LiO₂Tl (space group I4₁/amd); r2SCAN meta-GGA (remark: without LO-TO splitting); highest optical phonon frequency at Γ 454 1/cm
disodium peroxide (Na₂O₂) (space group P6₃/mmc); r2SCAN meta-GGA (remark: without LO-TO splitting); highest optical phonon frequency at Γ 782 1/cm [experiment: Na2O2 (P-62m): highest zone-centre phonon = 794 cm⁻¹ (powder, Raman)]